First-principles data

S (#154) by DFT (r2SCAN) -> volume per atom 27.4 Å^3/atom; vs measured: S (Fddd): volume 25.76 Å³/atom (298 K, diffraction)
Al3Ta3C5 (#194) by DFT (r2SCAN) (remark: doubtful: it includes the strain energy of another functional's geometry) -> E_f -0.42 eV atom⁻¹
CuLaSTe (#14) by DFT (r2SCAN) -> direction-averaged hole mass mh (harmonic mean) 0.400 mₑ
Ti4Si3Ge (#10), external pressure of 5 GPa by AM05 -> electronic DOS in a window of about ±0.2 eV centered on the Fermi energy 0.569 states/eV per atom
SnHfSr2O6 (#87) by DFT (r2SCAN) -> calculated VBM–CBM gap 4.95 eV
spinel Y2CdS4 (Fd-3m), at 1.5 GPa by r2SCAN+D3(BJ)-ATM -> direction-averaged hole mass mh (harmonic mean) 0.557 mₑ
ZnGeN2 (#160) by vdW-DF-cx (remark: without LO-TO splitting) -> highest-frequency Γ mode without LO–TO splitting 753 cm⁻¹; vs measured: ZnGeN2 (Pna21): highest zone-centre phonon 785.9 cm⁻¹ (single crystal, polarized micro-Raman)
Ga3AgSm (#119) by MACE-MPA-0 (machine-learned potential) -> volume per atom 19.9 Å^3/atom
Mo3VTe2S6 (#6), uniaxially strained by +1.6% along [100], zero transverse strain by DFT (LDA) -> electronic DOS in a window of about ±0.4 eV centered on the Fermi energy 0.398 states/eV per atom, energy difference ΔE with respect to the unstrained lattice 3.177 meV atom⁻¹, uniaxial stress (tension positive) 2.947 GPa
Al2Ni3 (#123), biaxially strained by +2.25% in the (001) plane by DFT-PBEsol -> electronic DOS in a window of about ±0.2 eV centered on the Fermi energy 0.724 states/eV per atom, spin polarization ratio near the Fermi energy -7.08 %, energy difference ΔE with respect to the unstrained lattice 6.920 meV atom⁻¹, average in-plane normal stress (+ tensile, − compressive) 4.216 GPa
RuNbO4 (Cmmm), +1.6% uniaxial strain along [100] by DFT-PBE -> electronic DOS in a window of about ±0.2 eV centered on the Fermi energy 0.522 states/eV per atom, spin polarization ratio near the Fermi energy -41.91 %, maximum spin magnetic moment on a single atom 0.645 Bohr magnetons, energy difference ΔE with respect to the unstrained lattice 3.175 meV atom⁻¹, uniaxial stress (tension positive) 5.716 GPa
GaLaO3 (#140) by SevenNet-l3i5 (machine-learned potential) -> volume per atom 12.1 Å^3/atom; vs measured: GaLaO3 (Pnma): volume 11.78 Å³/atom (diffraction)
BaCsSb4 (#6), biaxially strained by +1% in the (100) plane by revPBE+D3(BJ) -> electronic DOS in a window of about ±0.2 eV centered on the Fermi energy 0.292 states/eV per atom, energy difference ΔE with respect to the unstrained lattice 0.856 meV atom⁻¹, average in-plane normal stress (+ tensile, − compressive) 0.326 GPa
BaGe (#63), at the lattice parameters of BaPb by DFT (LDA) -> electronic DOS in a window of about ±0.2 eV centered on the Fermi energy 0.325 states/eV per atom
cubic SrSnO3 (Pm-3m) by DFT-PBE -> calculated VBM–CBM gap 0.95 eV; vs measured: SrSnO3 (Pnma): band gap 3.9 eV (powder, 295 K, UV-Vis-NIR reflectance)
AgNi2SbO4 (P4/nmm) by DFT (r2SCAN) -> maximum spin magnetic moment on a single atom 1.330 Bohr magnetons